DFT results

[HSE] orthorhombic Sr2Si (#62): calculated min. direct gap = 0.79 eV
[HSE] pyrochlore Cd2Ta2O7: calculated min. direct gap = 4.09 eV, calculated band gap with SOC = 3.63 eV [experiment: band gap = 3.35 eV]
[HSE] Tl2Ba3O6 (#139): calculated min. direct gap = 1.41 eV
[HSE] In5P3Te3 (#8): calculated min. direct gap = 1.12 eV, calculated band gap with SOC = 0.93 eV, ρ_calc = 5.26 g/cm³, energy relative to the most stable decomposition products = 48 meV per atom
[HSE] ScSbO4 (#60): calculated min. direct gap = 5.13 eV
[HSE] wurtzite-stannite Cu2MgSiS4: calculated min. direct gap = 3.09 eV [experiment: band gap = 3.2 eV (powder, UV/Vis/NIR diffuse reflectance)]
[HSE] Mn3FeS6 (#1): calculated min. direct gap = 0.75 eV
[HSE] rhombohedral LaGaO3 (R-3c): calculated min. direct gap = 5.65 eV [experiment: LaGaO3 (Pnma): band gap = 4.4 eV]
[HSE] KNa3Al4Te6 (#12): calculated min. direct gap = 2.43 eV, calculated band gap with SOC = 2.29 eV
[HSE] Cd2TeS (Pna21): calculated min. direct gap = 1.83 eV, calculated band gap with SOC = 1.66 eV
[HSE] CuCrAs2S6 (#163): calculated min. direct gap = 1.67 eV
[HSE] AuPO4 (#15): calculated min. direct gap = 3.56 eV, calculated band gap with SOC = 3.64 eV